DFT results

formula	symmetry	case	method	remark	result	expt.
D022 titanium trialuminide	-	-	PBE	-	D(E) averaged from about 0.2 eV below to about 0.2 eV above EF 0.430 states/eV per atom; Fermi velocity averaged over the Fermi surface 4.650 10⁵ m/s	-
HfNb2CN2	P-3m1	-	PW91	-	D(E) averaged from about 0.2 eV below to about 0.2 eV above EF 0.385 states/eV per atom	-
cubic hafnium trialuminide	Pm-3m	cell parameters taken from HfIr3	PBEsol	-	D(E) averaged from about 0.2 eV below to about 0.2 eV above EF 0.391 states/eV per atom; Fermi velocity averaged over the Fermi surface 8.537 10⁵ m/s; Drude ħω_p (rms average over x, y and z) 7.524 eV; bulk resistivity × MFP, directional mean 8.333 10⁻¹⁶ Ω m²	-
cubic boron nitride	F-43m	-	PBEsol	without LO-TO splitting	highest Γ-point phonon frequency 1048 cm-1	highest zone-centre phonon = 1056 cm⁻¹ (zinc blende (cubic), Raman scattering)